First-principles data

rhombohedral Cu₃₁AuO₄₈ (R3) / r²SCAN+U / magnetization M: 0.0 Bohr magnetons per atom
rhombohedral Cd₄ZnO₅ (R3m) / HSE06 hybrid DFT / theoretical smallest direct band-gap energy Eg,dir: 1.08 eV / theoretical electronic band gap Eg with SOC included: 1.07 eV; vs measured: Cd0.8Zn0.2O (alloy, Fm-3m): optical gap 2.52 eV (film, Optical gap)
orthorhombic Ti₉Nb₉Zn₁₇Ga₃₇ (Cmmm), no spin / r2SCAN meta-GGA / ΔHf: -0.3 eV/atom
triclinic Mg₁₅PtTi₁₆O₄₈ (P1) / r2SCAN meta-GGA / theoretical bandgap: 1.4 eV
trigonal Nb₇S₁₂F (P31m) / r²SCAN+rVV10 / exfoliation energy: 5.7 meV Å⁻²
La2NS (I4/mcm), (100) surface / r2SCAN meta-GGA (remark: perhaps lowered by a distortion) / E_surf: 0.2 J/m^2
orthorhombic NiRh₃O₈ (Pmmm) / r2SCAN meta-GGA / ΔHf: -0.9 eV/atom
cubic Zr₈Ni₉Sn₈ (F4̄3m) / r2SCAN meta-GGA / ΔHf: -0.7 eV/atom
orthorhombic RbTaI₂Br₄ (Ama2) / r²SCAN+rVV10 / volume per atom: 39 A^3/atom
(011) orthorhombic LaLuSe₃ surface (Cmcm) / r²SCAN+rVV10 / VBM depth below vacuum: 5.9 eV
(001) monoclinic Y₃InSe₅ surface (P2/m) / r²SCAN+rVV10 / VBM depth below vacuum: 7.2 eV
2H-WS₂ (P6₃/mmc) / HSE06 hybrid DFT / theoretical smallest direct band-gap energy Eg,dir: 2.24 eV / theoretical electronic band gap Eg with SOC included: 1.52 eV; vs measured: smallest direct gap 1.98 eV (300 K, A exciton transition energy, exciton binding not added), band gap 1.4 eV (indirect, bulk)
orthorhombic Sc₄GeTe₃ (Cmmm) / r2SCAN meta-GGA / ρ: 5.39 g/cm^3 / decomposition energy (negative if stable): 15 meV atom⁻¹ / cohesive energy per atom: 4.62 eV/atom / density of states at the Fermi energy: 0.49 per eV per atom
Co3GaSn2 (P6/mmm) / r2SCAN meta-GGA / ρ: 8.23 g/cm^3 / decomposition energy (negative if stable): 75 meV atom⁻¹ / cohesive energy per atom: 3.91 eV/atom / density of states at the Fermi energy: 0.39 per eV per atom
monoclinic Y₂Se₃ (C2/m) / r2SCAN meta-GGA / magnetization M: 0.0 Bohr magnetons per atom
cubic AgSbO₃ (P23), no spin / r2SCAN meta-GGA / ρ: 6.73 g/cm^3